compound; space group; system; experiment; method; remark; result
CaSr₂O₃; P3̄m1; -; -; WC+SOC; -; hole effective mass (harmonic mean over directions) 0.878 m_e
Cd5SSe2Te2; Imm2; -; -; PET-MAD-S 1.6 (machine-learned potential); without LO-TO splitting; highest optical phonon frequency at Γ 204 1/cm
SiMoN₂; R3̄m; -; -; PET-OMAD-S (machine-learned potential); without LO-TO splitting; highest optical phonon frequency at Γ 696 1/cm
lanthanum ferrite (LaFeO₃); P3m1; -; -; rSCAN; -; calculated E_gap 1.13 eV
ordered SnS₀.₂₅Se₀.₇₅; Pmm2; at the lattice parameters of Zn₄SSe₃; -; LDA; -; D(E) averaged from about 0.2 eV below to about 0.2 eV above E_F 0.411 states/eV per atom
PbSi₇C₄; P3m1; -; -; rev-vdW-DF2; -; D(E) averaged from about 0.4 eV below to about 0.4 eV above E_F 0.181 states/eV per atom
CuAl₃S₃Te₂; P6̄2m; -; -; GGA-PBE; -; volume 28.4 Å3/atom
simple cubic germanium; -; -; Ge (Fd-3m): volume 22.64 Å³/atom (298 K, diffraction); LDA; -; volume 18.5 Å3/atom
Sn₆Cu₂Ag₃Co; P3̄m1; +1% uniaxial deformation along [112̄0]; -; LDA; -; D(E) averaged from about 0.4 eV below to about 0.4 eV above E_F 0.463 states/eV per atom
NaCrSe2; R-3m; -; -; r²SCAN; -; m_e* 0.43 m_e
Mn₅VO₈; C2/m; -; -; PBE+U; -; net magnetization 0.36 Bohr magnetons per atom
ZnAuSc; P6₃/mmc; -; -; GGA-PBE; -; E_f -0.62 eV atom⁻¹